Task: estimate the PET-OMat-S+D3(BJ) (machine-learned potential) result for monoclinic In6Ga2Se5S3 [Pm, no. 6] ((001) in-plane biaxial strain of -0.8%).
Answer: volume 26.8 Å³ per atom

Q: What does WC give for layered LiNiO2 [R-3m] (+2.4% biaxial strain in the (0001) plane)?
A: The density of states within about 0.2 eV of the Fermi level is 0.580 states/eV per atom, the mean Fermi velocity is 1.563 10⁵ m/s, the spin polarisation near the Fermi level is 99.95 % and the largest spin moment on one atom is 0.769 μB.

Task: estimate the GGA-PBE result for tetragonal GaZn [P4/mmm, no. 123] (lattice parameters set to AgZn values).
Answer: density of states within about 0.2 eV of the Fermi level 0.340 states/eV per atom and mean Fermi velocity 15.81 10⁵ m/s

Q: What does GGA-PBE give for cubic gold [Im-3m, no. 229]?
A: The density is 18.16 g/cm³, the mean distance to the nearest neighbour is 2.860 Å, the lattice constant a is 3.303 Å and the mean distance from the Au site to its 8 nearest neighbours is 2.860 Å.
When Au (fc cubic, Fm-3m) is measured, the density is 19.3 g/cm³ (293 K).

Task: estimate the AM05 result for cubic Li2HgBi [F-43m, no. 216] (lattice parameters set to Li2AuBi values).
Answer: density of states within about 0.2 eV of the Fermi level 0.517 states/eV per atom and mean Fermi velocity 5.859 10⁵ m/s

Task: estimate the revPBE result for trigonal SnGeSi [P3m1, no. 156].
Answer: density of states within about 0.2 eV of the Fermi level 0.029 states/eV per atom

Q: What does HSE06@PBE give for monoclinic HfSi3O8 [C2/m, no. 12] (strained +1.5% in shear between [010] and [100])?
A: The calculated smallest direct gap is 5.511 eV.

Q: What does optB88-vdW give for a 2D slab of Al2SeS (remark: without LO-TO splitting)?
A: The highest zone-center phonon frequency is 472 cm⁻¹.

Q: What does Stillinger-Weber (force field) give for CdZnSe2 [P3m1] (+0.5% biaxial strain in the (0001) plane)?
A: The volume is 25.2 Å³ per atom.

Q: What does PBE+SOC give for cubic platinum [Fm-3m, no. 225]?
A: The density of states within about 0.2 eV of the Fermi level is 1.578 states/eV per atom and the mean Fermi velocity is 4.075 10⁵ m/s.

Q: What does r²SCAN+rVV10 give for rhombohedral Mg3GaAlO6 [R3m, no. 160]?
A: The mean electron effective mass is 0.37 electron masses.

Task: estimate the rev-vdW-DF2 result for trigonal PbSi5C5Sn [P3m1, no. 156].
Answer: density of states within about 0.4 eV of the Fermi level 0.125 states/eV per atom

Task: estimate the MACE-MPA-0 (machine-learned potential) result for monoclinic MnFe2Pd3Ni6 [Pm, no. 6] (uniaxially strained by +0.75% along [001]).
Answer: volume 12.6 Å³ per atom

Q: What does GGA-PBE give for orthorhombic W2MoO9 [Cmmm, no. 65] (under 10 GPa)?
A: The calculated band gap is 0.32 eV.

Task: estimate the SevenNet-0 (machine-learned potential) result for orthorhombic Cd2HgSe3 [Imm2, no. 44].
Answer: shear modulus (Hill average) 11.71 GPa, Young's modulus (Hill average) 32.25 GPa, Poisson's ratio (Hill average) 0.377, longitudinal speed of sound in a polycrystal 3.133 km/s, transverse speed of sound in a polycrystal 1.391 km/s and elastic Debye temperature 149.9 K

Q: What does r²SCAN give for SbBN2 [P-6m2] (remark: doubtful: it includes the strain energy of another functional's geometry)?
A: The formation energy is 1.46 eV per atom.

Task: estimate the GGA-PBE result for orthorhombic HfZrTi2N4 [Pmmm, no. 47] ((010) in-plane biaxial strain of +1.6%).
Answer: volume 11.2 Å³ per atom

Task: estimate the r²SCAN result for hexagonal tungsten mononitride [P63mc, no. 186].
Answer: volume 11.7 Å³ per atom
In the lab, WN (P-6m2) shows a volume of 10.23 Å³/atom (diffraction).

Task: estimate the GGA-PBE result for tetragonal LiCdAsO4 [I-4, no. 82].
Answer: mean electron effective mass 0.46 electron masses

Task: estimate the r²SCAN result for CaMnF2I2 [R-3m].
Answer: largest spin moment on one atom 4.552 μB

Task: estimate the PBE+D3(BJ) result for rhombohedral Ga4TeSe2S [R3m, no. 160].
Answer: hole mass (harmonic mean over directions) 0.280 m_e

Task: estimate the GGA-PBE result for monoclinic CsSbSe2 [P2/c, no. 13].
Answer: hole mass (harmonic mean over directions) 1.839 m_e

Q: What does LDA (VWN) give for RuPt [R-3m] (+1% biaxial strain in the (0001) plane)?
A: The density of states within about 0.2 eV of the Fermi level is 1.407 states/eV per atom and the mean Fermi velocity is 4.421 10⁵ m/s.

Task: estimate the MACE-MPA-0 (machine-learned potential) result for rhombohedral CaTi4O8 [R-3m, no. 166].
Answer: volume 13.3 Å³ per atom